NiPt [P2/m], +2% uniaxial strain along [001]
functional: HISS
magnetization M: 0.72 μB/atom
experimental value: unstrained Ni0.5Pt0.5 (alloy, Fm-3m): saturation moment per atom 0.22 μB (average moment per atom)

BiTeF [P63mc]
functional: rev-vdW-DF2
me*: 0.27 mₑ

InKP2S7 [C2]
functional: r²SCAN
length of lattice vector a: 8.807 angstrom
lattice constant b: 10.09 angstrom
lattice parameter c: 6.460 angstrom
D_calc: 2.584 g/cm^3
avg. NN distance rNN: 2.208 angstrom
conventional unit-cell parameter β: 99.49 °
experimental value: a = 8.751, b = 9.969, c = 6.315 Å (X-ray diffraction on a twinned crystal, on the paper's own axes); InKP2S7 (phase not stated): density 2.686 g/cm³ (single crystal, calculated from X-ray cell)

PdCu2Cd2 [R-3m]
functional: PET-OMat-S (machine-learned potential)
remark: without LO-TO splitting
highest phonon wavenumber at q = 0 (without LO–TO splitting): 177 1/cm

In2CS [I-42d], +3% uniaxial strain along [110]
functional: HSE06
average transverse strain: -0.908 %

CuSiP2 [I-42d]
functional: PET-MAD-S 1.6 (machine-learned potential)
Voigt–Reuss–Hill shear modulus: 26.11 GPa
E_Hill: 71.63 GPa
elastic stiffness coefficient c11: 112.9 GPa
elastic stiffness coefficient c12: 92.46 GPa
elastic stiffness coefficient c13: 75.75 GPa
elastic stiffness coefficient c33: 123.1 GPa

Cd4STe3 [P3m1]
functional: PET-OMat-S (machine-learned potential)
E_form: -0.47 eV per atom

SnCdO3 [R32]
functional: HSE06@PBE
calculated minimum direct band gap: 2.128 eV
experimental value: SnCdO3 (Pnma): optical gap 3.0 eV (at an unstated temperature)